Calculated properties

Crystal	Case	Functional	Calculated band gap [eV]	experiment
tetradymite-type Bi2Se2Te	two-dimensional (2D) nanosheet, layer number N = 1	PBE0@PBE	2.30	bulk Bi2Se2Te (alloy, R-3m): band gap = 0.25 eV (ARPES at 10-80 K)